Simulation summary

Calculations on BiInSe (space group No. 62) with r2SCAN+rVV10 yield a volume of 31 Å³ per atom. With HSE, we obtain for BeSiS₃ (space group No. 21) a computed band gap of 3.2 eV. With r²SCAN, we obtain for Hg2Mo2O7 (space group P-1) a bulk modulus of 45 GPa. With r²SCAN, we obtain for the (110) surface of TlPaO3 (space group Pm-3m) a surface energy of 0.9 J/m². Calculations on Ba₂PI (space group No. 160) with r2SCAN+rVV10 yield a net moment of 0.0 μB per atom. With r2SCAN+rVV10, we obtain for GaBi₃ (space group No. 166) an energy of formation of 0.1 eV per atom. With r²SCAN, we obtain for Cu2GaAlSe4 (space group P2221) a shear modulus of 32 GPa and a Young's modulus of 83 GPa. Calculations on Sr₄ThRh₄Ge₄H₅F (space group No. 119) with r²SCAN yield a volume of 18 Å³ per atom. With r2SCAN+U, we obtain for BaCu₂Ge₂O₇ (space group No. 62) a density of 5.19 g/cm³ and an energy above competing phases of -7 meV/atom. With r²SCAN, we obtain for a LaNi₂B₂C(110) slab (space group No. 139) (non-spin-polarized) a work function of 3.4 eV. With r2SCAN+U, we obtain for FePd₉O₁₀ (space group No. 10) (remark: the magnetic order is undecided) a net moment of 0.2 μB per atom. With GGA-PBEsol, we obtain for YZrRh (space group No. 62) a shear modulus of 29 GPa and a Young's modulus of 80 GPa. With GGA-PBEsol, we obtain for the (211) surface of BeAl3 (space group Pm-3m) a surface energy of 1.1 J/m². Calculations on SrGe₄O₉ (space group No. 150) with HSE yield an energy of formation of -2.0 eV per atom. With r²SCAN, we obtain for LiBC (space group No. 194) a static permittivity of 15. In the lab, LiBC (P63/mmc) shows a static permittivity of 15 (Lorentz-oscillator fit of infrared reflectivity). Calculations on Y₂Co₃Al₉ (space group No. 63) with r²SCAN yield an energy of formation of -0.5 eV per atom.